Simulation summary

Q: What does r2SCAN give for Sc4TiN5 (I4/m)?
A: The enthalpy of formation is -2.1 eV atom⁻¹.

Task: estimate the r2SCAN+D4 result for TeSe4 (Cc) (remark: without LO-TO splitting).
Answer: top zone-centre optical mode 283 cm^-1

Task: estimate the HSE06+D3 result for CTe2 (carbon ditelluride) (Cmce).
Answer: highest Γ-point phonon frequency without LO–TO splitting (HSE06) 1104 cm^-1, HSE06 IR intensity ratio I_max/ΣI 77 %, IR intensity of the strongest mode (HSE06) 2784 km/mol per formula unit, total IR intensity per unit volume (HSE06) 39.87 km/mol per Å³ and HSE06 frequency of the most intense IR mode 1059 cm^-1

Q: What does r2SCAN give for Pr2MgNiO6 (P21/m)?
A: The enthalpy of formation is -2.7 eV atom⁻¹.

Q: What does r2SCAN+U give for Fe3Ge2O8 (Cmce)?
A: The magnetic moment per atom is 0.0 Bohr magnetons per atom.

Task: estimate the r2SCAN result for Mg3Ni20B6 (Fm-3m).
Answer: mass density 7.60 g/cm^3, formation energy ΔE_cp relative to the most competing phases -10 meV atom⁻¹, E_coh per atom 4.96 eV atom⁻¹ and D(E_F) 0.46 per eV per atom

Q: What does r2SCAN give for Mg3Zn(O2)4 (R-3)?
A: The incompressibility is 147 GPa.

Q: What does HSE06 with independent particles give for Pb2FeOsO6 (I4mm)?
A: The electronic dielectric constant ε_∞ (HSE06, IPA) is 6.34 and the HSE06 absorption coefficient at 193 nm is 80.69 per μm.

Q: What does Boltzmann equation in PET-MAD, on a structure that the potential relaxed and DFT didn't give for LuBO3 (lutetium orthoborate) (R-3c) (temperature: 300, grain: 20)?
A: The orientationally averaged κ_ph at T = 300 K from the BTE with MLIP force constants is 7.21 W m-1 K-1, the lattice thermal conductivity along the most conductive direction at 300 K from the Boltzmann transport equation with a machine-learned potential is 7.91 W m-1 K-1, the phonon thermal conductivity κ_ph in the direction where it is lowest, from the Boltzmann equation with an ML potential at 300 K is 6.85 W m-1 K-1, the κ_L,max/κ_L,min at 300 K (MLIP, BTE) is 1.16, the orientation-averaged phonon thermal conductivity at 300 K excluding phonon-isotope scattering (BTE with MLIP force constants) is 7.28 W m-1 K-1 and the mean relative phonon linewidth at 300 K (BTE, machine-learning potential) is 1.80 %.

Q: What does r2SCAN+rVV10 give for Pb3Bi2Te6 (Cmcm)?
A: The mass density is 7.92 g/cm^3, the formation energy ΔE_cp relative to the most competing phases is 39 meV atom⁻¹ and the E_coh per atom is 3.03 eV atom⁻¹.

Task: estimate the r2SCAN with independent particles and HSE06's gap, where absorption reaches 1 per μm result for LaTcO5 (Cc) (remark: 0.31 eV above the gap).
Answer: absorption onset (α = 1 μm⁻¹) 2.82 eV

Task: estimate the DD-r2SCANH with spin-orbit coupling result for Sr2Bi2O5 (P21/m).
Answer: DD-r2SCANH minimum direct gap minus fundamental gap 0.07 eV

Q: What does r2SCAN give for MgNbO3 (R3c)?
A: The shear modulus of elasticity is 86 GPa and the elastic modulus is 222 GPa.

Q: What does r2SCAN give for Sc2Zr (Cmcm) (remark: the magnetic order is undecided)?
A: The magnetic moment per atom is 0.2 Bohr magnetons per atom.

Q: What does r2SCAN+rVV10 give for KOH (caustic potash) (Cmc21)?
A: The average volume per atom is 13 Å^3/atom.
When KOH (P21/c) is measured, the volume is 14.04 Å³/atom (diffraction).

Task: estimate the r2SCAN+U result for Ba4NiO5 (Immm).
Answer: magnetic moment per atom 0.0 Bohr magnetons per atom

Q: What does r2SCAN give for the (100) surface of CsVN2 (C2/c)?
A: The γ_surf is 0.3 J m⁻².

Q: What does r2SCAN give for LaScGe (P4/nmm)?
A: The average volume per atom is 26 Å^3/atom.

Q: What does r2SCAN give for the (110) face of BaAg4Al4 (I422)?
A: The γ_surf is 1.0 J m⁻².

Q: What does r2SCAN+rVV10 give for IrGa2 (Fm-3m)?
A: The average volume per atom is 17 Å^3/atom.
Measurements on IrGa2 (Cmcm) find a volume of 15.32 Å³/atom (diffraction).

Q: What does r2SCAN, from the optical spectrum give for Ba3Mg2Cd3 (P63/mcm)?
A: The conduction-electron plasma energy is 2.32 eV.

Q: What does r2SCAN give for LiTiO2 (I41/amd)?
A: The plasma frequency anisotropy ω_p,mid/ω_p,max along the principal axes is 0.90, the solar absorption efficiency of a flat surface is 44 %, the visible light transmittance of a film 200 nm thick is 1 %, the plasmonic quality factor −ε_1/ε_2 at 555 nm is 0.59 and the reflectance (555 nm) is 59 %.

Task: estimate the PBEsol result for Sc3AlO (Pm-3m).
Answer: mass density 3.62 g/cm^3, formation energy ΔE_cp relative to the most competing phases -65 meV atom⁻¹ and D(E_F) 0.63 per eV per atom

Q: What does OFR2 give for ErPtGa5 (P4/mmm) (remark: 4f levels left out)?
A: The calculated band gap is 0.0 eV.